{"compound": "ClGdSe", "space_group": "No. 59", "method": "r2SCAN+rVV10", "field gradient Vzz (Gd) [×10²¹ V/m²]": -5.24, "field gradient's asymmetry (Gd)": 0.07, "quadrupole coupling size (Gd) [MHz]": 161, "highest NQR line (Gd) [MHz]": 80.6, "field gradient Vzz (Se) [×10²¹ V/m²]": 1.90, "field gradient's asymmetry (Se)": 0.86}
{"compound": "Mg7Sn", "space_group": "I4/mmm", "method": "r2SCAN", "nearest neighbours (Mg–Mg) [Å]": 3.15, "nearest neighbours (Mg–Sn) [Å]": 3.16}
{"compound": "BiLaO₃", "space_group": "No. 15", "method": "r2SCAN", "electron mass (along b) [m_e]": 0.46, "electron mass (at 3° from a) [m_e]": 0.51, "electron mass (at 3° from the normal to the ab plane) [m_e]": 1.7}
{"compound": "CoRh2Ir", "space_group": "I-4m2", "method": "r2SCAN", "sizes of spin moments (with spin-orbit coupling, Co) [μB]": 2.15, "sizes of spin moments (with spin-orbit coupling, Ir) [μB]": 0.30, "net spin moment (with spin-orbit coupling) [μB per formula unit]": 2.76}
{"compound": "Al₂AuIr₂NiTi₂", "space_group": "No. 115", "method": "r2SCAN", "field gradient Vzz (Ti) [×10²¹ V/m²]": -1.43, "field gradient's asymmetry (Ti)": 0.42, "quadrupole coupling size (Ti) [MHz]": 8.57, "highest NQR line (Ti) [MHz]": 1.80, "field gradient Vzz (Ni) [×10²¹ V/m²]": -4.10, "field gradient's asymmetry (Ni)": 0.00}
{"compound": "AuGeSrZn₂", "space_group": "No. 107", "method": "r2SCAN", "electrons per atom (filled shells, Ge 4p)": 4.0, "band centre from the Fermi level (filled shells, Ge 4p) [eV]": -2.64}
{"compound": "Ge₄N₆Sr₁₁", "space_group": "No. 125", "method": "r2SCAN", "volume [Å³/atom]": 23.6, "lab value": "volume 23.56 Å³/atom (173 K, diffraction)"}
{"compound": "CrV2O4", "space_group": "I41/a", "method": "r2SCAN+U", "elastic constant (C16) [GPa]": 2.0}
{"compound": "LaFe4Cm3O12", "space_group": "Pm", "method": "HSE06", "sizes of the largest moments within atomic spheres (Cm) [μB]": 6.42, "sizes of the largest moments within atomic spheres (Fe) [μB]": 3.98}
{"compound": "Rb₂SbTl", "space_group": "No. 11", "method": "r2SCAN+rVV10", "calculated least direct gap [eV]": 0.65, "calculated band gap with spin-orbit coupling [eV]": 0.59}
{"compound": "Al₂B₁₂H₁₂", "space_group": "No. 202", "method": "r2SCAN with spin–orbit coupling", "r2SCAN gap with the coupling [eV]": 3.54}
{"compound": "F₈MoNaPb₂", "space_group": "No. 10", "method": "r2SCAN+U", "field gradient Vzz (Mo) [×10²¹ V/m²]": -4.09, "field gradient's asymmetry (Mo)": 0.75, "quadrupole coupling size (Mo) [MHz]": 2.17, "highest NQR line (Mo) [MHz]": 0.600}
{"compound": "CoO₇P₂Zn", "space_group": "No. 2", "method": "r2SCAN+U", "distance to the next valence band of its spin [eV]": 0.08}
{"compound": "Tl2CeMgSe4", "space_group": "P2/m", "method": "r2SCAN+rVV10", "electron mass (along b) [m_e]": 13}
{"compound": "F₄RaSr", "space_group": "No. 141", "method": "r2SCAN", "volume [Å³/atom]": 18.8}
{"compound": "Au₂Ba₄Rh", "space_group": "No. 12", "method": "r2SCAN", "energy of formation [eV/atom]": -0.49}
{"compound": "MnCu5Al2", "space_group": "P4/mmm", "method": "r2SCAN", "volume [Å³/atom]": 12.5}
{"compound": "At₆Pb₂Sn", "space_group": "No. 12", "method": "r2SCAN+rVV10", "mean Bader basin volume (Pb) [Å³]": 28.0, "mean Bader basin volume (Sn) [Å³]": 26.8, "mean Bader basin volume (At) [Å³]": 52.0}
{"compound": "HfMnRu2", "space_group": "Fm-3m", "method": "r2SCAN", "wavelength (dip in reflectance) [nm]": 480, "reflectance (dip in reflectance) [%]": 49}
{"compound": "Cl₄GdLi", "space_group": "No. 88", "method": "r2SCAN", "elastic constant (C16) [GPa]": 5.1}
{"compound": "Sr2RhPd3Bi4", "space_group": "P-4m2", "method": "r2SCAN+rVV10", "field gradient Vzz (Sr) [×10²¹ V/m²]": -0.40, "field gradient's asymmetry (Sr)": 0.40, "quadrupole coupling size (Sr) [MHz]": 2.97, "highest NQR line (Sr) [MHz]": 0.488, "field gradient Vzz (Rh) [×10²¹ V/m²]": 0.93, "field gradient's asymmetry (Rh)": 0.00}
{"compound": "Ba₃PtSn₃", "space_group": "No. 12", "method": "r2SCAN", "states at Fermi level with spin-orbit coupling [per eV per atom]": 0.51}
{"compound": "BaP₂Rh₄", "space_group": "No. 136", "method": "r2SCAN", "volume [Å³/atom]": 16.3}
{"compound": "Cl₆HoInSn", "space_group": "No. 149", "method": "r2SCAN+rVV10 shifted to the HSE06 gap", "remark": "4f levels left out", "onset of direct absorption at 1 per μm [eV]": 4.10, "calculated onset above band gap [eV]": 0.05, "onset of direct absorption at 10 per μm [eV]": 4.51, "direct absorption at 589 nm [per μm]": 0.00, "efficiency of an ideal solar cell 0.5 μm thick by direct absorption [%]": 0.0}